Simulation summary

formula & symmetry & theory & theoretical E_g [eV] & observed \\
\hline
K₂CrS₂ & Immm & HSE06 & 2.8 & - \\
tantala & I4₁/amd & HSE06 & 3.8 & Ta2O5 (phase not stated): band gap = 4.0 eV (n-type) \\
TiFe₂SiB & Cmcm & r2SCAN & 0.0 & - \\
double perovskite Ba₂CdTeO₆ & - & HSE06 & 2.9 & Ba2CdTeO6 (I4/m): band gap = 3.3 eV (powder, diffuse reflectance) \\
Sr₂TeI₂ & P3̄m1 & r2SCAN+rVV10 & 3.1 & - \\
NbFe₄Al₅ & Amm2 & PBEsol & 0.0 & - \\
Rb2Pd3S4 & Fddd & HSE06 & 2.3 & - \\
zinc arsenide & P4₂/nmc & HSE06 with spin-orbit coupling & 0.2 & Zn3As2 (α): band gap = 0.93 eV (298 K) \\
RbLiZrF₆ & Cmcm & HSE06 & 8.9 & - \\
half-Heusler TaCoSn & - & HSE06 & 1.5 & - \\
AcCuS2 & P21/c & r2SCAN & 1.8 & - \\
RhSeI & P3m1 & HSE06 & 0.8 & - \\
NiCr₂S₄ & I4₁/amd & r2SCAN & 0.0 & - \\
MoBrF₂ & Immm & r2SCAN+rVV10 & 2.0 & - \\
Ag₂InGaS₄ & I4̄ & HSE06 & 1.9 & - \\
rubidium tetrafluoroborate & P4/n & an optimally tuned hybrid with spin-orbit coupling & 14.3 & - \\
Cs₂NaAcI₆ & R3̄ & HSE06 with spin-orbit coupling & 4.5 & - \\
BaSi₂S₅ & P31m & r2SCAN & 2.8 & - \\
TaFe₃B₂ & P6/mmm & r2SCAN & 0.0 & - \\
CsSc₂AsS₂ & P3̄m1 & r2SCAN & 0.5 & - \\
LiLu₂CuTe₄ & P3m1 & r2SCAN+rVV10 & 0.8 & - \\
NaBiTc₂O₆ & R3 & HSE06 & 2.3 & - \\
RaCrO₃ & P6₃/mmc & r2SCAN+U & 0.0 & - \\
Si₃O₆N & Cmc2₁ & r2SCAN & 6.5 & - \\